DFT results

| crystal | symmetry | case | theory | remark | result | observed |
|---|---|---|---|---|---|---|
| Ge<sub>2</sub>NiPdPt<sub>2</sub> | P3m1 | at 4.5 GPa | WC | - | theoretical band gap 0.00 eV | - |
| Nb<sub>4</sub>PtRu<sub>5</sub> | C2/m | - | r2SCAN | - | density of states within about 0.2 eV of the Fermi level 0.583 states/eV per atom; shear modulus (Hill average) 98.97 GPa; Young's modulus (Hill average) 262.9 GPa; Poisson's ratio (Hill average) 0.328; longitudinal speed of sound in a polycrystal 5.810 km/s; transverse speed of sound in a polycrystal 2.938 km/s | - |
| InNiSn | F-43m | - | r2SCAN | - | density 8.252 g/cm³; mean distance to the nearest neighbour 2.673 Å; lattice constant a 6.173 Å; mean distance from the Ni site to its 8 nearest neighbours 2.673 Å | - |
| NbNiSi<sub>3</sub> | Cmmm | +1.6% uniaxial strain along [001] | HSE06 | - | volume 14.2 Å³ per atom | - |
| Al<sub>3</sub>Pu | Pm-3m | - | PBEsol | - | density 7.246 g/cm³; mean distance to the nearest neighbour 2.975 Å; lattice constant a 4.207 Å; mean distance from the Al site to its 12 nearest neighbours 2.975 Å | density = 6.862 g/cm³ (cubic, form stable above 1483 K, X-ray density), a = 4.262 Å (Cu3Au type) |
| CoPt<sub>7</sub>Si<sub>2</sub> | I4/mmm | - | SCAN | doubtful: the cell isn't fully relaxed | energy of formation -0.61 eV per atom | - |
| Co<sub>5</sub>Ti<sub>6</sub> | Immm | - | TM | - | density of states within about 0.4 eV of the Fermi level 1.191 states/eV per atom | - |
| Cd<sub>6</sub>O<sub>8</sub>Ti | Fm-3m | at 2 GPa | GW (G₀W₀@r²SCAN) | - | theoretical smallest direct gap 1.349 eV | - |
| ordered CaSn<sub>2</sub>Se<sub>1.5</sub>S<sub>1.5</sub> | P2/m | - | r2SCAN | - | transverse speed of sound in a polycrystal 2.595 km/s; elastic Debye temperature 290.1 K | - |
| As<sub>2</sub>C<sub>2</sub>F<sub>12</sub>N<sub>2</sub>Te<sub>4</sub> | P2<sub>1</sub>/c | at 2 GPa | PET-MAD-S 1.6+D3(BJ) (machine-learned potential) | - | volume 16.7 Å³ per atom | - |
| Be<sub>2</sub>CsI<sub>5</sub> | C2 | - | r2SCAN | doubtful | hole mass (harmonic mean over directions) 0.956 m_e | - |
| CO<sub>2</sub> | Pnma | at 4 GPa | PET-MAD-S 1.6+D3(BJ) (machine-learned potential) | - | volume 11.4 Å³ per atom | CO2 (Pa-3) at ambient pressure: volume = 14.82 Å³/atom (150 K, diffraction) |
| Hf<sub>3</sub>MgN<sub>4</sub> | I4/mmm | - | PBEsol | - | density of states within about 0.2 eV of the Fermi level 0.198 states/eV per atom | - |
| TlCuSe | P63/mmc | - | PBEsol | - | volume 22.7 Å³ per atom | - |
| O<sub>3</sub>Ru | R-3c | - | RPA@r²SCAN | - | energy of formation -0.57 eV per atom | - |
| Sr2NbN3 | C2/c | +2% biaxial strain in the (001) plane, other dimensions held | r2SCAN | doubtful | hole mass (harmonic mean over directions) 2.904 m_e | - |
| Au<sub>2</sub>NiSn | P4/nmm | - | PBEsol | - | volume 16.3 Å³ per atom | - |
| C<sub>26</sub>H<sub>12</sub>Se<sub>8</sub> | P-1 | - | mBEEF | - | mean electron mass 3.35 electron masses | - |
| Co<sub>2</sub>LaZn<sub>2</sub> | I4/mmm | - | MACE-MPA-0 (machine-learned potential) | - | bulk modulus 86 GPa | - |
| B<sub>2</sub>La<sub>2</sub>N<sub>2</sub>NiRh | P-4m2 | - | PET-OMat-S (machine-learned potential) | - | energy of formation -1.08 eV per atom | - |
| AgSiU | P6<sub>3</sub>/mmc | - | SevenNet-l3i5 (machine-learned potential) | - | volume 19.0 Å³ per atom | - |
| Ti2FePdSb2 | I-42d | at 10 GPa | HSE06 | - | volume 16.8 Å³ per atom | - |
| Mn<sub>2</sub>S<sub>3</sub> | R-3c | - | PBEsol+DMFT | - | largest lasting moment of a d shell in the paramagnet 3.153 μB; largest instantaneous moment of a d shell 3.447 μB | - |
| IrNiSi | P4/nmm | - | PET-OMat-S (machine-learned potential) | without LO-TO splitting | top optical phonon 455 cm⁻¹ | - |
| ordered Cd<sub>0.5</sub>Zn<sub>0.5</sub>Te<sub>0.25</sub>S<sub>0.75</sub> | Cm | - | rMS-RPBEl | doubtful: it includes the strain energy of another functional's geometry | energy of formation -0.55 eV per atom | - |
| C4H12Br4FeP | F-43m | at 1 GPa | r²SCAN+D3(BJ) | - | net moment 0.23 μB per atom | - |
| Fe3MnPtNi7 | Pmmm | - | r2SCAN | - | net moment 1.57 μB per atom | - |
| Al<sub>4</sub>CoRu<sub>3</sub> | I4/mmm | +1% biaxial strain in the (110) plane | r2SCAN | - | lattice constant a 4.168 Å; lattice constant c 11.95 Å; density 7.521 g/cm³; mean distance to the nearest neighbour 2.554 Å; shortest distance from Al to its first shell of neighbours 2.547 Å; longest distance from Al to its first shell of neighbours 3.047 Å | - |
| Mn2Al3Ga3 | P2/m | - | HSE06 | doubtful: it includes the strain energy of another functional's geometry | energy relative to the C222 order 7.879 meV/atom | - |
| As | R-3m | - | rev-vdW-DF2 | - | density of states within about 0.2 eV of the Fermi level 0.150 states/eV per atom; mean Fermi velocity 6.812 10⁵ m/s | - |
| Cu<sub>4</sub>PdSr | P-6m2 | - | GAM | - | energy of formation -0.03 eV per atom | - |
| AgAl<sub>5</sub>CuRh | P3m1 | - | SCAN | doubtful: it includes the strain energy of another functional's geometry | energy of formation -0.43 eV per atom | - |